First-principles data

We ran DFT (PBEsol) on Li2PbSe2 (space group P-3m1) and found that its Debye temperature from elastic wave velocities is 243.4 K.
When LaRhP (space group I41md) is calculated with MS-B86bl, the density of states N(E) averaged over approximately EF ± 0.2 eV is 0.536 states/eV per atom.
Experimentally, AgAlS2 (I-42d) at ambient pressure has a volume of 20.80 Å³/atom (diffraction). We ran OFR2 on chalcopyrite AgAlS2 (space group I-42d) (at 0.5 GPa) and found that its V/N is 20.7 A^3/atom.
When Al2Ti (space group P6/mmm, hexagonal) is calculated with SevenNet-l3i5 (machine-learned potential), the lowest Γ-point phonon frequency excluding acoustic modes (imaginary reported as negative) is 176.1 1/cm.